Simulation summary

Formula & Space group & Case & Method & Remark & Result & measured \\
\hline
L10 PdPt & - & - & MS2 & - & near-Fermi-level density of states (DOS, window half-width ≈ 0.2 eV) 1.659 states/eV per atom; average band velocity magnitude at EF 3.551 10⁵ m/s & - \\
α-GeTe & R3m & +2.4% uniaxial strain along [0001], other dimensions held & RPBE & - & calculated band gap Eg 0.6 eV & unstrained GeTe (R3m): optical gap = 0.8 eV (crystalline, approximate absorption edge, probably Burstein-shifted above the true gap) \\
AlC2MgNi6 & P4/mmm & pressure: 5 GPa & DFT-PBE & - & relative volume variation -2.489 % & - \\
MnO8Ru3 & C2/m & +3% equibiaxial strain in (001) & DFT-PBEsol & - & near-Fermi-level density of states (DOS, window half-width ≈ 0.4 eV) 0.603 states/eV per atom; spin polarisation near the Fermi level 3.24 %; largest local spin magnetic moment μ_spin 2.581 μ_B & - \\
Mo2N3W & P-3m1 & uniaxially strained by -1% along [1-100] & MACE-MPA-0 (machine-learned potential) & - & V/N 10 Å3/atom & - \\
MoN & P63mc & - & PET-OMAD-S (machine-learned potential) & - & formation energy per atom -0.3 eV atom⁻¹ & MoN (phase not stated): formation enthalpy = -70 kJ/mol, or -0.363 eV/atom \\
Ir3O8Ta & Cmmm & uniaxially strained by -1.5% along [001] & SevenNet-l3i5 (machine-learned potential) & - & E(ε) − E(0) 2.152 meV atom⁻¹; uniaxial tensile stress (negative in compression) -3.935 GPa & - \\
MoCl3 & - & sheet & DFT-PBE & not the ground state & largest local spin magnetic moment μ_spin 0.772 μ_B & - \\
CsCl-type AlRu & - & - & DFT-PBEsol & - & near-Fermi-level density of states (DOS, window half-width ≈ 0.2 eV) 0.782 states/eV per atom; average band velocity magnitude at EF 5.645 10⁵ m/s & - \\
CrHf2N3 & P-3m1 & - & DFT-PBE & not the ground state & formation energy per atom -1.3 eV atom⁻¹ & - \\
K2NO6P & Pm & - & DFT-r2SCAN & doubtful: it includes the strain energy of another functional's geometry & formation energy per atom -1.6 eV atom⁻¹ & - \\
FeNi2O6Sb & P2_1/c & - & PBE+U & - & largest local spin magnetic moment μ_spin 4.300 μ_B & - \\
D022 Al3V & - & - & DFT-r2SCAN & without LO-TO splitting & maximum zone-center phonon frequency (no LO-TO splitting) 401 cm⁻¹ & - \\
D022 Pt3V & I4/mmm & uniaxially strained by -3% along [110] & DFT-PBEsol & - & a-axis lattice constant 3.786 angstrom; unit-cell parameter c 7.953 angstrom; crystallographic density Dx 18.54 g/cm^3; mean nearest-neighbour (NN) spacing 2.635 angstrom; shortest V–X distance (X in the first shell) 2.635 angstrom; largest V–ligand distance in the first coordination shell 2.745 angstrom & unstrained Pt3V (I4/mmm): a = 3.846, c = 7.796 Å \\
CGe & P6_3/mmc & - & r²SCAN+D3(BJ) & - & V/N 10 Å3/atom & - \\
Ba2InO6Ta & P4/mmm & - & DFT-PBE & doubtful: it includes the strain energy of another functional's geometry & formation energy per atom -2.8 eV atom⁻¹ & - \\
NaNi2P2O8 & P21/c & - & PBE+U & - & V/N 12 Å3/atom & - \\
C8Ta4W3Zr & R3m & -2.4% equibiaxial strain in (0001) & PET-MAD-S 1.6 (machine-learned potential) & - & V/N 11 Å3/atom & - \\
WC-type SZr & - & - & DFT (LDA) & without LO-TO splitting & maximum zone-center phonon frequency (no LO-TO splitting) 337 cm⁻¹ & - \\
HfMo2 & Fd-3m & - & DFT (LDA) & without LO-TO splitting & maximum zone-center phonon frequency (no LO-TO splitting) 360 cm⁻¹ & - \\
ScInGa2O6 & R3 & R3 order with 50% unlike pairs & RPBE & doubtful: it includes the strain energy of another functional's geometry & relative energy vs. the R3 ordering with 54% heteroatomic pairs 0.664 meV atom⁻¹ & - \\
AgGaSeTe & Cc & - & MACE-MPA-0 (machine-learned potential) & - & G_VRH 14.55 GPa; polycrystalline Young's modulus (Hill) 38.90 GPa; Poisson's ratio (Hill) 0.337; longitudinal wave speed cL in a polycrystal 3.263 km/s; transverse sound velocity vt of the polycrystalline aggregate 1.618 km/s; Debye temperature from elastic wave velocities 176.6 K & - \\
Mg2C2O3S3 & C2 & - & DFT-r2SCAN & - & calculated direct band gap 2.939 eV & - \\
Ca2TiSnO6 & P4/mmm & - & DFT-PBE & - & hole eff. mass (directional harmonic avg.) 1.387 m_0 & - \\
Sn2GeC & P-4m2 & +2% biaxial strain in the (001) plane, other dimensions held & DFT-r2SCAN & - & near-Fermi-level density of states (DOS, window half-width ≈ 0.2 eV) 0.094 states/eV per atom; E(ε) − E(0) 9.192 meV atom⁻¹; mean in-plane stress σ∥ (positive = tensile) 3.364 GPa & - \\
C15 HfZn2 & Fd-3m & - & DFT-r2SCAN & - & near-Fermi-level density of states (DOS, window half-width ≈ 0.2 eV) 1.052 states/eV per atom & - \\
Ga4In4SSe7 & Pm & uniaxial [010] strain of +2.4%, laterally clamped & HSE06@PBE & - & calculated direct band gap 0.993 eV & - \\
N2OZr2 & I4/mmm & - & SevenNet-0 (machine-learned potential) & - & Debye temperature from elastic wave velocities 330.6 K & - \\
CdCu2O4Sn & C2/m & -1.5% equibiaxial strain in (001) & DFT-r2SCAN & - & E(ε) − E(0) 4.798 meV atom⁻¹; mean in-plane stress σ∥ (positive = tensile) -3.485 GPa & - \\
tetragonal BaO3Ti & - & +2% equibiaxial strain in (001) & GW (G0W0 from PBE) & - & calculated direct band gap 3.347 eV & unstrained BaO3Ti (tetragonal, P4mm): smallest direct gap = 3.05 eV (single crystal, 298 K, from k^2 extrapolation, optical absorption edge) \\
CrP4Rb7 & Pmn2_1 & - & DFT-PBE & - & formation energy per atom -0.2 eV atom⁻¹ & - \\
Co3Cu3Fe2 & P4mm & - & EAM (force field) & - & bulk modulus B0 136 GPa & - \\